Formula  Symmetry  System  Theory  Calculated band gap E_g [eV]  observed
tetragonal ZrNi2Al5  I4/mmm  (100) surface, 10.0 Å film  hybrid DFT (HSE06)  0.00  -
TlCu3Se2  C2/m  (110) surface, 11.1 Å film  HISS+SOC  1.83  -
2H-tungsten telluride  -  -  rev-vdW-DF2  0.78  WTe2 (1T' monolayer, Pmn21): band gap 0.06 eV (monolayer, film, ARPES)
BaSrPBr  R3m  (11-20) surface, 9.0 Å film  hybrid DFT (HSE06)  1.78  -
trigonal TlCrOsO6  P312  -  HISS  0.00  -
Au5Ag2In3  C2/c  (001) surface, 10.3 Å film  hybrid DFT (HSE06)  0.00  -
Au4ZnGe  Fddd  (010) surface, 4.5 Å film  HSEsol  0.00  -
monoclinic Mg3La2Pd2  C2/m  (100) surface, 9.6 Å film  hybrid DFT (HSE06)  0.00  -